DFT results

## rock-salt SrTe in Fm-3m
DFT (PBEsol) results
mean electronic relative permittivity: 6.264
long-wavelength refractive index (mean over directions): 2.503
birefringence (extraordinary less ordinary index): 0.000
experimental value: refractive index 2.408 (at 589 nm)

## AlAsO4 in I-4
DFT (PBEsol) results
volume: 16.5 Å³ per atom
experimental value: AlAsO4 (P3121): volume 13.68 Å³/atom (diffraction)

## O2Ti in Pnma
revPBE results
calculated smallest direct gap: 3.163 eV
experimental value: O2Ti (anatase, I41/amd): smallest direct gap 3.98 eV (experiment quoted from earlier work)

## AsGaInP in P3m1, (11-20)-oriented surface, film thickness 6.1 Å
PBE+D4 results
remark: doubtful: it includes the strain energy of another functional's geometry
surface energy: 0.68 J/m²

## diamond-cubic Ge
GFN1-xTB (tight binding) results
volume: 24.4 Å³ per atom
experimental value: volume 22.63 Å³/atom (diffraction)

## CdN2Si in R3m, (11-20)-oriented surface, film thickness 9.5 Å
DFT (PBE) results
electron affinity: 4.67 eV

## BCo in Pnma, (001)-oriented surface, film thickness 7.8 Å
DFT (PBEsol) results
work function: 5.16 eV

## N2NbV in Pmm2, v_{N}⁰ (next to 2 Nb and 4 V), 32-atom simulation cell
DFT (PBE) results
mean outward shift of the defect site's first shell of neighbours: 0.035 Å
largest shift of a host atom: 0.062 Å